{"compound": "ScTaB2", "space_group": "Pmn21", "system": "(110) facet, slab thickness = 8.4 Å", "method": "GGA-PBE", "calculated band gap E_g [eV]": 0.00}
{"compound": "ordered Ga0.25Al0.75As0.75Sb0.25", "space_group": "Cm", "method": "PBE+D3(BJ)", "calculated band gap E_g [eV]": 0.92}
{"compound": "AlCl3", "space_group": "C2/m", "method": "HSE06@PBE", "calculated band gap E_g [eV]": 6.64}
{"compound": "AgTaO3", "space_group": "R-3c", "system": "(11-20) facet, slab thickness = 8.2 Å", "method": "PBE0@PBE", "calculated band gap E_g [eV]": 4.31}
{"compound": "NaFeAs", "system": "(100)-oriented film, thickness: approx. 8 Å, indexing: ordered cell", "method": "revPBE", "calculated band gap E_g [eV]": 0.00}
{"compound": "CdZrO3", "space_group": "R32", "method": "r²SCAN", "calculated band gap E_g [eV]": 3.05}
{"compound": "LiSnNO", "space_group": "Pca21", "method": "HSE06@PBE", "calculated band gap E_g [eV]": 2.82}
{"compound": "SrB6", "space_group": "Pm-3m", "system": "(110) surface, 8.9 Å film", "method": "GGA-PBE", "calculated band gap E_g [eV]": 0.00, "experimental value": "bulk SrB6 (cubic hexaboride (CaB6 type), Pm-3m): band gap 1.0 eV (20 K, ARPES)"}
{"compound": "zinc-blende ZnSe", "space_group": "F-43m", "system": "(110) facet, slab thickness = 10.0 Å", "method": "TPSS", "calculated band gap E_g [eV]": 2.01, "experimental value": "bulk ZnSe (F-43m): band gap 2.58 eV (298 K, direct)"}
{"compound": "chalcopyrite CdSnAs2", "system": "(110) facet, slab thickness = 4.3 Å", "method": "GGA-PBEsol", "calculated band gap E_g [eV]": 1.06, "experimental value": "bulk CdSnAs2 (I-42d): band gap 0.26 eV"}
{"compound": "Cd2SnO4", "space_group": "Pbam", "system": "(010) facet, slab thickness = 10.0 Å", "method": "GGA-PBE", "calculated band gap E_g [eV]": 0.69}
{"compound": "Sb2Se2Te", "space_group": "R-3m", "system": "sheet, 2 layers", "method": "r2SCAN+D3(BJ)", "calculated band gap E_g [eV]": 0.62}
{"compound": "B1 MgO", "method": "r²SCAN", "calculated band gap E_g [eV]": 5.68, "experimental value": "band gap 7.7 eV (rock salt)"}
{"compound": "CoNiSi4", "space_group": "P4/mmm", "system": "(101) facet, slab thickness = 12.4 Å", "method": "GGA-PBE", "calculated band gap E_g [eV]": 0.00}
{"compound": "ordered CdSe0.5S0.5", "space_group": "P-4m2", "method": "HSE06@PBE", "calculated band gap E_g [eV]": 1.65}
{"compound": "Sc2Ge2S5", "space_group": "P-3m1", "method": "HSE06", "calculated band gap E_g [eV]": 1.37}
{"compound": "In3Ga3As2P4", "space_group": "Cm", "method": "HSE06", "calculated band gap E_g [eV]": 1.23}
{"compound": "HSnPO3", "space_group": "Cc", "system": "atomically thin sheet, 2-layer", "method": "HSE06@PBE", "calculated band gap E_g [eV]": 4.61}
{"compound": "CoAg3", "space_group": "Pm-3m", "method": "WC", "calculated band gap E_g [eV]": 0.00}
{"compound": "Sc2AlN3", "space_group": "I4/mmm", "system": "(110) facet, slab thickness = 11.0 Å", "method": "r2SCANh", "calculated band gap E_g [eV]": 1.80}
{"compound": "ordered Sn0.5Ge0.5Te", "space_group": "Cm", "method": "r²SCAN", "calculated band gap E_g [eV]": 0.59}
{"compound": "InGa5Se6", "system": "atomically thin sheet", "method": "revPBE", "calculated band gap E_g [eV]": 2.24}
{"compound": "InP", "system": "(110)-oriented film, around 8 angstroms thick, outermost phosphorus swapped out for nitrogen", "method": "GGA-PBEsol", "calculated band gap E_g [eV]": 0.21}
{"compound": "ordered KCd0.5Zn0.5Bi", "space_group": "P-6m2", "system": "(11-20) facet, slab thickness = 7.2 Å", "method": "HSE06", "calculated band gap E_g [eV]": 0.77}